PBE predicts that Al3Ga3Ni10 (space group Pm, No. 6) has a mean atomic volume of 12 Å^3/atom.
PBE+D3(BJ) gives WMoTe4 (space group P-6m2) (remark: doubtful) a mean electronic dielectric constant ε∞ of 17.45 and a long-wavelength index of refraction (isotropic average) of 4.178.
PBE+D3(BJ) gives CdPTe3 (space group C2/m, No. 12) a lattice constant a of 6.967 Å, a b-axis lattice constant of 12.06 Å, a c-axis lattice parameter of 7.434 Å, a crystal density of 5.874 g/cm^3, an avg. NN distance rNN of 2.526 Å and an interaxial angle β in the conventional cell of 107.8 deg.
PBE+D3(BJ) predicts that ScSbSe2Te (space group P2/m) has a theoretical band gap of 0.3 eV.
PET-OMAD-S (machine-learned potential) predicts that InAl2P3 (space group P3m1) has a Voigt–Reuss–Hill shear modulus of 36.28 GPa, a Young's modulus E in the Hill approximation of 93.89 GPa, a single-crystal elastic constant C11 of 131.4 GPa, a single-crystal elastic constant C12 of 51.89 GPa, a single-crystal elastic constant C13 of 43.16 GPa and a single-crystal elastic constant C33 of 144.7 GPa.
rSCAN predicts that rock salt lithium chloride (-1.6% [001] uniaxial strain) has a theoretical band gap of 7.4 eV. In experiments on unstrained LiCl (Fm-3m), the band gap is 9.4 eV.
r2SCAN predicts that beta-silicon nitride (remark: without LO-TO splitting) has a highest-frequency Γ mode without LO–TO splitting of 1069 1/cm. Experiment gives it a highest zone-centre phonon of 1047 cm⁻¹ (Raman).
PBEsol predicts that sodium oxide (Na2O) (space group Pn-3m, No. 224) has a theoretical band gap of 0.6 eV.
SevenNet-l3i5 (machine-learned potential) predicts that GaInPSb (space group R3m, No. 160) (-1.5% [11-20] uniaxial strain) has an E_strained − E_unstrained of 0.945 meV atom⁻¹ and a tension-positive uniaxial stress of -0.722 GPa.
PBEsol gives Fe2NiS4 (space group Fd-3m, No. 227) a formation energy from the elements of -0.5 eV atom⁻¹.
r2SCAN predicts that Mo3Nb3C4 (space group P4mm, No. 99) (at a pressure of 2.5 GPa) has a relative volume variation of -0.888 %.
r2SCAN gives SnSiO4 (space group Cmmm, No. 65) (sheared by +2.25% between the [001] and [010] axes) a CBM effective mass of 0.30 mₑ.
PBEsol gives a two-dimensional crystal of NbSeTe (isotropic in-plane strain of +1%) an average DOS within approximately ±0.2 eV of the Fermi level of 0.955 states/eV per atom, an E_strained − E_unstrained of 2.136 meV atom⁻¹ and a mean in-plane 2D stress (positive = tensile) of 0.894 N/m.
PBE predicts that Rb4HCl3 (space group P4/mmm, No. 123) (-1.5% biaxial strain in (100), no Poisson relaxation) has an E_strained − E_unstrained of 2.813 meV atom⁻¹ and a direction-averaged in-plane stress σip (positive for tension) of -0.537 GPa.
AM05 gives Nb2Co2CuAg (space group Pmma) a total magnetic moment per atom of 0.2 μB per atom.
PET-OMAD-S (machine-learned potential) predicts that Ga3AsSb2 (space group P3m1) has a bulk modulus of 52 GPa.
LDA gives Sc2Ge2Te5 (space group P-3m1, No. 164) a theoretical smallest direct gap of 0.849 eV.
PBE+D4 predicts that In4P2AsSb (space group Pmm2, No. 25) (uniaxial strain ∥ [010]: +2.25%, transverse dimensions constant) has an E_strained − E_unstrained of 3.908 meV atom⁻¹ and a tension-positive uniaxial stress of 1.959 GPa.
PBEsol predicts that ditantalum boride (Ta2B) (space group I4/mcm, No. 140) has a mean atomic volume of 13 Å^3/atom. When Ta2B (I4/mcm) is measured, the volume is 13.56 Å³/atom (diffraction).
PBE0@PBE gives WMoS4 (space group P-6m2, No. 187) (biaxially strained by -1% in the (0001) plane) a theoretical smallest direct gap of 3.063 eV. In experiments on unstrained Mo0.5W0.5S2 (alloy, P63/mmc), the smallest direct gap is 1.86 eV (300 K, A exciton transition energy, exciton binding not added).
PBE+U gives Gd2Cu9Al (space group Cmmm) a maximum site-projected spin moment of 6.930 μ_B.
PBEsol predicts that pyrochlore cadmium pyrotantalate has a crystal density of 8.267 g/cm^3, an avg. NN distance rNN of 2.046 Å, a lattice constant a of 10.39 Å and a ⟨dNN⟩ (Ta site, 6-fold coordination) of 1.969 Å. Measurements on it find a = 10.38 Å (diffraction).
PW91 gives Ti2SrCaO6 (space group P4/mmm, No. 123) a theoretical band gap of 1.9 eV.
PBE predicts that Nb3Ta3CN5 (space group Cm, No. 8) (+1.6% biaxial strain in (001), no Poisson relaxation) has an average DOS within approximately ±0.4 eV of the Fermi level of 0.283 states/eV per atom.
PBEsol gives AlB2P2As (space group P3m1, No. 156) (biaxially strained by +1% in the (10-10) plane) a mean atomic volume of 15 Å^3/atom.
r2SCAN predicts that 4H-silicon carbide (space group P63mc, No. 186) (remark: without LO-TO splitting) has a highest-frequency Γ mode without LO–TO splitting of 928 1/cm. Experiment gives SiC (3-layer polytype, F-43m) a highest zone-centre phonon of 795 cm⁻¹ (Raman).
PBE predicts that HgPbF3 (space group R3c, No. 161) (cell parameters taken from CaHgF3) has a theoretical band gap of 0.0 eV.
PBE predicts that SnBaCO (space group P3m1, No. 156) (at a pressure of 1 GPa) has an average DOS within approximately ±0.2 eV of the Fermi level of 0.018 states/eV per atom.
PBEsol gives Zr2HfLa4O12 (space group R-3, No. 148) (+1% [11-20] uniaxial strain) a mean atomic volume of 13 Å^3/atom.
MACE-MPA-0 (machine-learned potential) predicts that Zn2CdMgO4 (space group P3m1, No. 156) (ordered, space group P3m1, 10% unlike pairs) has a mean atomic volume of 13 Å^3/atom.
PBEsol gives NbRuO4 (space group Cmmm, No. 65) (remark: without LO-TO splitting) a highest-frequency Γ mode without LO–TO splitting of 688 1/cm.
r2SCAN gives Si4GeC3 (space group P-43m, No. 215) (remark: doubtful) an average DOS within approximately ±0.2 eV of the Fermi level of 0.085 states/eV per atom.